Simulation summary

CFKO₃Sr (P-6m2, #187) / DFT (LDA) / cell volume per atom 14.9 Å³/atom [measured: volume = 16.07 Å³/atom (293 K, diffraction)]
AsBInN (P3m1, #156) / DFT (PBEsol) / cell volume per atom 14.8 Å³/atom
O₄RuW (Cmmm, #65) / DFT (PBE) / E_f -1.52 eV/atom
Ge₃O₈Zr (Amm2, #38) / HSE06@PBE / calculated smallest direct gap 3.659 eV
Al₃As₆Ga₂In (Cm, #8), -0.5% biaxial strain in the (001) plane / DFT (PBEsol) / total energy per atom referenced to zero strain 0.594 meV atom⁻¹ / average in-plane stress (tensile positive) -0.761 GPa
S₄SnTi (P3m1, #156) / DFT (r2SCAN) / calculated smallest direct gap 0.821 eV
AsCaFe₂P (P3m1, #156), at 4 GPa / DFT (PBEsol) / net magnetic moment μ 0.02 μ_B/atom
Fe₂PdZn (P4/mmm, #123) / DFT (PBE) (remark: not the ground state) / net magnetic moment μ 0.00 μ_B/atom
Mo₄S₃Se₄Te (Cm, #8), +0.8% uniaxial strain along [010] / r2SCAN+D3(BJ) / a 26.50 Å / b 3.305 Å / length of lattice vector c 5.662 Å / ρ 6.330 g cm⁻³ / mean nearest-neighbour (NN) spacing 2.470 Å / d_min(Se–first shell) 2.514 Å
Mn2OTe (Pmm2), on the lattice of Mn2OSe / DFT (PBEsol) / electronic DOS in a window of about ±0.2 eV centered on the Fermi energy 0.389 states/eV per atom / Fermi velocity averaged over the Fermi surface 2.543 10⁵ m/s / max. atomic spin moment ms 3.198 Bohr magnetons
Al₈Cu₄Th (I4/mmm, #139) / PET-OMat-S (machine-learned potential) / E_f -0.29 eV/atom
Gd2MoC2 (Pnma) / PBE+U / net magnetic moment μ 2.87 μ_B/atom